Simulation summary

Q: What does LDA give for BaMg2P2 (P-3m1)?
A: The cell volume per atom is 24 Å^3/atom.

Q: What does PBEsol give for Pb3ZnSe4 (Amm2) (remark: without LO-TO splitting)?
A: The highest optical phonon frequency at Γ is 170 1/cm.

Task: estimate the HSE06 result for PdCo8 (I4/mmm) (remark: doubtful: it relaxed to a cell whose proportions differ from the given one's by over 8%).
Answer: magnetic moment 1.8 μ_B/atom

Task: estimate the HISS result for Nb2CrMn (Fm-3m) (uniaxial strain ε = +2% along [001]).
Answer: calculated band-gap energy 0.0 eV

Task: estimate the r²SCAN result for SiGeC2 (Ama2).
Answer: formation energy from the elements 0.9 eV/atom

Task: estimate the LDA result for ZrRhAg2 (I4/mmm).
Answer: formation energy from the elements -0.4 eV/atom

Task: estimate the PBEsol result for ordered Cd0.2Zn0.8S0.2Se0.8 (Imm2).
Answer: lowest zone-center optical phonon frequency (negative if imaginary) 40.60 1/cm, mean phonon thermal conductivity κph at a temperature of 300 K 6.764 W m⁻¹ K⁻¹ and average lattice thermal conductivity of the isotopically pure crystal at 300 K 6.941 W m⁻¹ K⁻¹

Q: What does r²SCAN give for Si5C2Ge3 (R3m)?
A: The near-Fermi-level density of states (DOS, window half-width ≈ 0.2 eV) is 0.110 states/eV per atom.

Q: What does PBEsol give for Pt3Si (Pm-3m)?
A: The near-Fermi-level density of states (DOS, window half-width ≈ 0.2 eV) is 0.365 states/eV per atom and the ⟨vF⟩ is 3.285 10⁵ m/s.

Q: What does HSE06 give for Sr2PdAgN (P4/mmm)?
A: The cell volume per atom is 23 Å^3/atom.

Q: What does SCAN give for HfTe (P63mc) (remark: doubtful: the k-mesh, or the interpolation on it, may be too coarse)?
A: The near-Fermi-level density of states (DOS, window half-width ≈ 0.2 eV) is 0.609 states/eV per atom and the ⟨vF⟩ is 1.892 10⁵ m/s.

Task: estimate the rVV10 result for HfSnO (P3m1) (remark: without LO-TO splitting).
Answer: highest optical phonon frequency at Γ 380 1/cm

Q: What does r²SCAN give for Cs3RhF6 (R-3)?
A: The formation energy from the elements is -2.6 eV/atom.

Q: What does r²SCAN give for CaMg2Ag4 (I4/mmm)?
A: The resistivity ρ at 300 K is 9 μΩ·cm.

Q: What does r²SCAN give for Pb3SnS4 (R-3m) (pressurized to 8 GPa)?
A: The calculated band-gap energy is 0.0 eV.

Task: estimate the MS1 result for Rb2TiBr2Cl4 (I4/mmm).
Answer: enthalpy of mixing ΔH_mix from the Fm-3m end members Rb2TiBr6 and Rb2TiCl6 1.982 meV per atom

Q: What does PBEsol give for rubidium hydride (RbH) (Pm-3m)?
A: The cell volume per atom is 22 Å^3/atom.
When RbH (Fm-3m) is measured, the volume is 27.35 Å³/atom (298 K, diffraction).

Q: What does r²SCAN give for ordered BaSe0.25Te0.75 (Cmmm) ((001) plane strained biaxially by +0.8%)?
A: The total (electronic + ionic) dielectric constant is 12.

Q: What does HSE06 give for NbRuBi (F-43m)?
A: The calculated lowest direct bandgap is 2.232 eV.

Q: What does PBEsol give for FrKBrCl (P2/m)?
A: The calculated band-gap energy is 4.1 eV.

Task: estimate the HSE06 result for CuHgInTe2S (P1) (remark: doubtful: it includes the strain energy of another functional's geometry).
Answer: enthalpy of mixing ΔH_mix from the Cm end members CuHgInTe3 and CuHgInS3 20.29 meV per atom

Task: estimate the PBEsol result for caesium platinide (Cs2Pt) (Fm-3m) (remark: without LO-TO splitting).
Answer: highest optical phonon frequency at Γ 64 1/cm

Q: What does r²SCAN give for Rb2KTeF (P4/mmm)?
A: The cell volume per atom is 32 Å^3/atom.

Q: What does PET-OMAD-S (machine-learned potential) give for iron monoboride (FeB) (P-6m2) (+2.25% biaxial strain in (11-20), no Poisson relaxation)?
A: The elastic strain energy is 16.62 meV per atom and the average in-plane normal stress (+ tensile, − compressive) is 14.49 GPa.